First-principles data

Crystal & Space group & Case & Theory & Remark & Result & lab value \\
\hline
Ga2Al4AsP5 & P3m1 & - & GAM & - & effective mass of electrons 0.42 m₀ & - \\
Fe2Pt & C2/m & at 6 GPa & r²SCAN & - & net spin moment 2.02 Bohr magnetons per atom & - \\
HfZn & P4/nmm & - & r²SCAN & - & formation energy -0.16 eV atom⁻¹ & - \\
MnCoCdSi & P4mm & +1.2% equibiaxial strain in (100) & PBEsol & - & c-axis length 6.946 Å; crystallographic density D_x 8.033 g cm⁻³; average nearest-neighbor distance ⟨d_NN⟩ 2.452 Å; d_min(Co–first shell) 2.300 Å; maximum first-shell Co–neighbour separation r_max 2.300 Å; lattice strain perpendicular to the (100) planes -0.698 % & - \\
Pt5Cu & Amm2 & - & MEAM (force field) & - & bulk modulus B 253 GPa & - \\
ordered ZrI2.5Br0.5 & Amm2 & - & HSE06+D3(BJ) & - & calculated minimum direct band gap 0.876 eV & - \\
InSbSe4 & C2/m & using the RhSbSe4 cell parameters & r²SCAN+rVV10 & - & near-Fermi-level density of states (DOS, window half-width ≈ 0.2 eV) 0.529 states/eV per atom & - \\
TiSeS & P-4m2 & - & rev-vdW-DF2 & - & calculated energy band gap 0.48 eV & - \\
C18H10Cl2 & P-1 & 6 GPa & rVV10 & doubtful: the cell isn't fully relaxed & mean atomic volume 8.5 Å³/atom & C18H10Cl2 (P-1) at ambient pressure: volume 10.80 Å³/atom (293 K, diffraction) \\
YRuZn4 & F-43m & - & MS2 & - & near-Fermi-level density of states (DOS, window half-width ≈ 0.2 eV) 0.511 states/eV per atom & - \\
wurtzite-stannite Cu2ZnSnS4 & - & -2.4% equibiaxial strain in (010) & SevenNet-l3i5 (machine-learned potential) & - & strain energy 7.864 meV/atom; average in-plane stress (tensile positive) -2.591 GPa & - \\
AgHSe & Cc & - & B3PW91 & - & absorption edge at α = 10 μm⁻¹ 3.178 eV; power reflection coefficient at 589 nm 23.70 %; optical constant n at 589 nm 2.894; k at 589 nm 0.094; optical constant n at 193 nm 2.126; k at 193 nm 1.232 & - \\